First-principles data

Formula & Symmetry & System & Theory & Remark & Result & observed \\
\hline
SiSn & P3m1, No. 156 & - & revTPSS & - & computed bandgap energy 0.36 eV & - \\
CsK4CuO2S & P4/mmm, No. 123 & - & GW (G₀W₀@PBEsol) & - & computed minimum direct band gap 2.560 eV & - \\
ScInAl2N4 & R3m, No. 160 & - & PET-OMat-S (machine-learned potential) & - & V/N 10.3 Å³/atom & - \\
sinoite (Si2N2O) & - & biaxially strained by +1.5% in the (001) plane & PET-OMAD-S (machine-learned potential) & - & directionally averaged lattice thermal conductivity κL at 300 K 75.06 W/m·K; average lattice thermal conductivity of the isotopically pure crystal at 300 K 76.28 W/m·K & - \\
Re4CoNiSn6 & Immm, No. 71 & - & r²SCAN & - & computed bandgap energy 0.00 eV & - \\
BaSnF6 & Fm-3m, No. 225 & biaxially strained by -0.8% in the (001) plane & PBEsol & - & E(ε) − E(0) 1.166 meV atom⁻¹; avg. in-plane stress (+ = tension) -1.026 GPa & - \\
Mo2PtNi & Pmmm, No. 47 & - & r²SCAN & - & polycrystalline shear wave velocity 2.839 km s⁻¹; Debye temperature from elastic constants 391.7 K & - \\
BaFe2C2 & I4/mmm, No. 139 & biaxially strained by -1.5% in the (001) plane & r²SCAN & - & lowest zone-center optical phonon frequency (negative if imaginary) 90.54 cm-1 & - \\
CsKAg2Te2 & P-3m1 & - & PET-OMAD-S (machine-learned potential) & - & Voigt–Reuss–Hill shear modulus 14.78 GPa; modulus of elasticity (Hill average) 36.97 GPa; c11 67.31 GPa; c12 28.72 GPa; c13 10.38 GPa; c33 24.70 GPa & - \\
CdAl2Se4 & Cccm, No. 66 & - & TPSS & doubtful: it includes the strain energy of another functional's geometry & heat of formation -0.71 eV atom⁻¹ & - \\
Ti6TaMoGe4 & C2/m, No. 12 & - & LDA & doubtful: it includes the strain energy of another functional's geometry & ΔH_mix relative to Ti3MoGe2 (Cmmm) and Ti3TaGe2 (Cmmm) 2.056 meV atom⁻¹ & - \\
Ba4SbTe2I & I4/mmm, No. 139 & - & r²SCAN & - & V/N 44.7 Å³/atom & - \\
NaGeSb & R3m & - & PBEsol & - & B0 30 GPa & - \\
Au3SbSe4 & I-42m, No. 121 & - & r²SCAN & - & electronic DOS in a window of about ±0.4 eV centered on the Fermi energy 0.408 states/eV per atom; maximum phonon frequency at Γ (simulation cell) 182.3 cm-1 & - \\
NbMo4Pt2Al & P-4m2 & on the lattice of NbMo4Pt2Cu & HISS & - & electronic DOS in a window of about ±0.2 eV centered on the Fermi energy 0.606 states/eV per atom & - \\
2H-MoTe2 & P63/mmc, No. 194 & +2% biaxial (0001) strain at constant perpendicular cell length & DD-PBE0 & - & computed minimum direct band gap 1.098 eV & unstrained MoTe2 (P63/mmc): smallest direct gap 1.03 eV (room-temperature photoluminescence) \\